Simulation summary

At the HSE12s level, ordered Ge<sub>0.375</sub>Si<sub>0.625</sub> (R3m, No. 160) (+1.6% uniaxial strain along [0001], other dimensions held) shows a theoretical minimum direct energy gap of 1.545 eV, a strain energy of 3.236 meV per atom and a σ<sub>uniaxial</sub> (tensile > 0) of 3.050 GPa.

At the rVV10 level, MoOBr<sub>2</sub>I<sub>2</sub> (C2/m, No. 12) (+1.5% biaxial strain in the (001) plane, other dimensions held) shows a lowest ω<sub>opt</sub>(Γ) (< 0 if imaginary) of -139.7 1/cm.

At the GGA-PBEsol level, Nb3CrC4 (Pm-3m) (+2% biaxial strain in the (001) plane, other dimensions held) shows a lowest ω<sub>opt</sub>(Γ) (< 0 if imaginary) of 153.7 1/cm.

According to r2SCAN meta-GGA, ordered CdS<sub>0.5</sub>Se<sub>0.5</sub> (I4<sub>1</sub>/amd, No. 141) has an average volume per atom of 21.6 Å³/atom.

At the r2SCAN meta-GGA level, Ba<sub>2</sub>MgAs<sub>2</sub> (Cmc2<sub>1</sub>, No. 36) shows a formation enthalpy of -1.27 eV per atom.

According to HSE06 hybrid DFT, ordered Sn<sub>0.1</sub>Ge<sub>0.3</sub>Si<sub>0.6</sub> (R3m, No. 160) has a theoretical electronic band gap of 0.64 eV.

At the optB88-vdW level, Ti<sub>2</sub>TaSn (Cmcm, No. 63) shows an average volume per atom of 18.0 Å³/atom.

At the PET-OMAD-S (machine-learned potential) level, ordered SnS<sub>0.25</sub>Se<sub>0.75</sub> (R-3m, No. 166) shows an average volume per atom of 25.6 Å³/atom.

At the r2SCAN meta-GGA level, alpha-PbO2-type germanium dioxide (+4.5% shear strain between [010] and [100]) shows a theoretical electronic band gap of 2.78 eV. In experiments on unstrained GeO2 (rutile, P42/mnm), the band gap is 4.68 eV (10 K, optical absorption).

At the r2SCAN meta-GGA level, ZnTeO<sub>4</sub> (P2/c, No. 13) shows an average volume per atom of 11.2 Å³/atom.

According to r2SCAN meta-GGA, LaIrAl<sub>3</sub> (I4mm, No. 107) has an elastic stiffness coefficient c<sub>33</sub> of 170.6 GPa, an elastic stiffness coefficient c<sub>44</sub> of 40.30 GPa, a VRH Poisson's ratio of 0.319, a polycrystalline longitudinal sound velocity of 4.715 km s⁻¹, a v<sub>t</sub> (polycrystal) of 2.433 km s⁻¹ and a θ<sub>D</sub>^el of 297.8 K.

At the mBEEF level, Mn<sub>2</sub>C (I4/mcm, No. 140) shows an average volume per atom of 8.9 Å³/atom.

According to CAM-B3LYP, Cs2Li2SSe (P4mm) has an average volume per atom of 28.1 Å³/atom.

According to DFT-LDA, half-Heusler MgCuSb has a mean density of states in a window of roughly ±0.4 eV centred on E<sub>F</sub> of 0.128 states/eV per atom.

According to DFT-LDA, SBr (Aea2, No. 41) (at 2 GPa) (remark: doubtful: it relaxed to a cell whose proportions differ from the given one's by over 8%) has a lowest ω<sub>opt</sub>(Γ) (< 0 if imaginary) of 41.86 1/cm.

According to GGA-PBEsol, SnPbGe<sub>2</sub>CSi<sub>3</sub> (Pm, No. 6) has a highest phonon frequency at q = 0 for the cell used in the calculation of 848.1 1/cm.

According to GGA-PBEsol, Sc<sub>2</sub>SbAsO<sub>6</sub> (R3m, No. 160) (-1.6% biaxial strain in the (10-10) plane) has a strain energy of 2.917 meV per atom and a mean in-plane stress σ<sub>∥</sub> (positive = tensile) of -2.032 GPa.

According to HSE06 hybrid DFT, BaCu<sub>2</sub>P<sub>4</sub> (Fddd, No. 70) (on the lattice of BaAu2P4) (remark: without LO-TO splitting) has a highest-frequency Γ mode without LO–TO splitting of 454 1/cm.

According to SCAN+rVV10, Sr<sub>3</sub>PBr<sub>3</sub> (Pm-3m, No. 221) has an average volume per atom of 33.5 Å³/atom.

According to GGA-PBEsol, CoCuAl2 (Fm-3m) (on the lattice of IrCuAl2) (remark: doubtful) has a magnetic moment per atom of 0.00 μ_B/atom.

According to mBEEF, rhombohedral bismuth (-1.6% biaxial strain in the (11-20) plane) has a mean density of states in a window of roughly ±0.2 eV centred on E<sub>F</sub> of 0.074 states/eV per atom, a strain energy of 3.868 meV per atom and a mean in-plane stress σ<sub>∥</sub> (positive = tensile) of -1.129 GPa.

According to DFT-LDA, AuAg<sub>2</sub>Zn (P4/mmm, No. 123) has a mean density of states in a window of roughly ±0.2 eV centred on E<sub>F</sub> of 0.293 states/eV per atom and a Fermi velocity averaged over the Fermi surface of 10.62 10⁵ m/s.

At the r2SCAN+D3(BJ)-ATM level, CuAlGaO4 (Imma) (remark: doubtful: the cells may differ in a second way, such as a distortion that only some of them made, so their differences needn't come from the stated change) shows a mean density of states in a window of roughly ±0.4 eV centred on E<sub>F</sub> of 0.143 states/eV per atom.

According to PET-MAD-S 1.6+D3(BJ) (machine-learned potential), Sr<sub>2</sub>TeH<sub>2</sub> (I4/mmm, No. 139) has a bulk modulus B<sub>0</sub> of 38 GPa.

At the TM level, RbAgBr<sub>2</sub> (R-3m, No. 166) shows a formation enthalpy of -1.12 eV per atom.

At the optB88-vdW+U level, zinc indium selenide (ZnIn<sub>2</sub>Se<sub>4</sub>) (P-42m, No. 111) (+2% biaxial strain in the (001) plane) shows a strain energy of 2.874 meV per atom and a mean in-plane stress σ<sub>∥</sub> (positive = tensile) of 0.867 GPa.

According to MEAM (force field), VPt (P4/mmm, No. 123) (+1% uniaxial strain along [001]) has an average volume per atom of 14.1 Å³/atom. Experimentally, unstrained VPt (P4/mmm) has a volume of 14.08 Å³/atom (diffraction).

At the DFT-LDA level, WSi (P2<sub>1</sub>3, No. 198) (on the lattice of CrSi) shows a mean density of states in a window of roughly ±0.2 eV centred on E<sub>F</sub> of 0.467 states/eV per atom.

According to GGA-PBEsol, HfRhAs (F-43m) (on the lattice of TiRhAs) has a theoretical electronic band gap of 1.17 eV.

At the HSE06 hybrid DFT level, TiMoN<sub>2</sub> (Pnnm, No. 58) (remark: doubtful: it includes the strain energy of another functional's geometry) shows a formation enthalpy of -1.00 eV per atom.

At the GGA-PBEsol level, In<sub>4</sub>NP<sub>2</sub>Bi (P3m1, No. 156) (remark: doubtful) shows a mean density of states in a window of roughly ±0.2 eV centred on E<sub>F</sub> of 0.204 states/eV per atom.

According to GGA-PBEsol, MgLaPt (P4/nmm, No. 129) (remark: without LO-TO splitting) has a highest-frequency Γ mode without LO–TO splitting of 291 1/cm.